{"formula": "Mo1 Se3 Te1 Zr1", "sg": "P3m1", "case": "-0.5% biaxial strain in the (0001) plane", "xc": "r2SCAN+rVV10", "atomic volume [Å3/atom]": 23.9}
{"formula": "B3 C1 Mo6", "sg": "Amm2", "xc": "SevenNet-0 (machine-learned potential)", "atomic volume [Å3/atom]": 11.6}
{"formula": "Ca3 Pd2", "sg": "Immm", "xc": "HSE06 hybrid DFT", "atomic volume [Å3/atom]": 26.3}
{"formula": "Ge1 Ni2 Si1 Y2", "sg": "P-6m2", "xc": "PBEsol+U", "atomic volume [Å3/atom]": 17.5}
{"formula": "As3 Ga2 In2 P1", "sg": "P3m1", "case": "at 6 GPa", "xc": "r2SCAN+D3(BJ)-ATM", "atomic volume [Å3/atom]": 22.8}
{"formula": "Mg2GeSe4", "sg": "Fd-3m", "case": "at 3 GPa", "xc": "TM", "atomic volume [Å3/atom]": 21.8}
{"formula": "Ge1 Y1 Zr1", "sg": "P4/nmm", "xc": "optB88-vdW", "atomic volume [Å3/atom]": 23.3}
{"formula": "Al1 Na1 S4 Zn2", "sg": "I-42m", "xc": "DFT (PBEsol)", "atomic volume [Å3/atom]": 20.8}
{"formula": "SnTe (tin monotelluride)", "sg": "P63/mmc", "xc": "PET-OMAD-S (machine-learned potential)", "atomic volume [Å3/atom]": 38.8, "experiment": "SnTe (Fm-3m): volume = 31.55 Å³/atom (diffraction)"}
{"formula": "As2 Ba1 O11 V2", "sg": "R-3m", "xc": "r2SCAN+D3(BJ)", "atomic volume [Å3/atom]": 14.0}
{"formula": "Pb1 S2 Zn1", "sg": "Pmn21", "xc": "DFT-LDA", "remark": "doubtful: it relaxed to a cell whose proportions differ from the given one's by over 8%", "atomic volume [Å3/atom]": 22.7}
{"formula": "Ni1 Sn4", "sg": "Fmmm", "xc": "PET-OMat-S (machine-learned potential)", "atomic volume [Å3/atom]": 24.6}
{"formula": "ordered W0.75Mo0.25Se2", "sg": "P-6m2", "case": "-2.4% biaxial strain in the (0001) plane", "xc": "r2SCAN+rVV10", "atomic volume [Å3/atom]": 19.9}
{"formula": "As1 Ga7 N2 P4", "sg": "R3m", "xc": "r2SCAN+rVV10", "atomic volume [Å3/atom]": 17.8}
{"formula": "CoNiB2", "sg": "Amm2", "case": "at 12 GPa", "xc": "r2SCAN meta-GGA", "atomic volume [Å3/atom]": 7.5}
{"formula": "Bi2 In2 Se5", "sg": "P-3m1", "case": "-1.5% biaxial strain in the (0001) plane", "xc": "SevenNet-0+D3(BJ) (machine-learned potential)", "atomic volume [Å3/atom]": 26.5}
{"formula": "AcLuO3", "sg": "Cm", "xc": "DFT (PBEsol)", "remark": "doubtful: the cell's symmetry or starting geometry may have kept it from a lower structure", "atomic volume [Å3/atom]": 15.2}
{"formula": "Sn2S3 (ditin trisulfide)", "sg": "C2/m", "xc": "optPBE-vdW", "atomic volume [Å3/atom]": 24.4, "experiment": "Sn2S3 (Pnma): volume = 23.34 Å³/atom (diffraction)"}
{"formula": "Al1 H1 P1 Rb1", "sg": "P63mc", "case": "-1.5% biaxial strain in the (0001) plane", "xc": "rev-vdW-DF2", "atomic volume [Å3/atom]": 21.4}
{"formula": "Al1 N2 S1 Ti4", "sg": "P-6m2", "xc": "r2SCAN-L", "atomic volume [Å3/atom]": 12.7}
{"formula": "N3 W1 Y1", "sg": "Pm", "xc": "DFT (PBEsol)", "atomic volume [Å3/atom]": 14.9}
{"formula": "Pt2 S2 Te4 Zr1", "sg": "P3m1", "case": "at 1 GPa", "xc": "optPBE-vdW", "atomic volume [Å3/atom]": 24.6}
{"formula": "Cu1 La5", "sg": "P4/mmm", "xc": "HSE06 hybrid DFT", "atomic volume [Å3/atom]": 34.1}
{"formula": "ordered Sr0.5Ca0.5S", "sg": "R-3m", "case": "+2% biaxial strain in the (10-10) plane", "xc": "PET-MAD-S 1.6 (machine-learned potential)", "atomic volume [Å3/atom]": 26.1}
{"formula": "NiGaP", "sg": "F-43m", "xc": "DFT (PBEsol)", "atomic volume [Å3/atom]": 13.8}
{"formula": "Cu2 Sn1 Zr1", "sg": "P63/mmc", "xc": "DFT (PBEsol)", "atomic volume [Å3/atom]": 16.5}
{"formula": "ordered InP0.8As0.2", "sg": "R3m", "xc": "PET-OMat-S (machine-learned potential)", "atomic volume [Å3/atom]": 27.1}
{"formula": "Cd1 I4 Li2", "sg": "P-42m", "xc": "SevenNet-0 (machine-learned potential)", "atomic volume [Å3/atom]": 38.6}
{"formula": "AuGaSSe", "sg": "R3m", "xc": "HSE06+D3(BJ)", "atomic volume [Å3/atom]": 22.8}
{"formula": "Hf2 N3 Y1", "sg": "P-3m1", "case": "-2% uniaxial strain along [0001]", "xc": "mBEEF", "atomic volume [Å3/atom]": 12.1}
{"formula": "GeS2 (germanium(IV) sulfide)", "sg": "I-42d", "case": "-1.2% uniaxial strain along [110]", "xc": "HSE06 hybrid DFT", "atomic volume [Å3/atom]": 24.4, "experiment": "unstrained GeS2 (I-42d): volume = 22.88 Å³/atom (diffraction)"}
{"formula": "antifluorite dimagnesium silicide", "case": "-1.5% biaxial strain in the (110) plane", "xc": "mBEEF", "atomic volume [Å3/atom]": 20.3, "experiment": "unstrained Mg2Si (Fm-3m): volume = 21.34 Å³/atom (diffraction)"}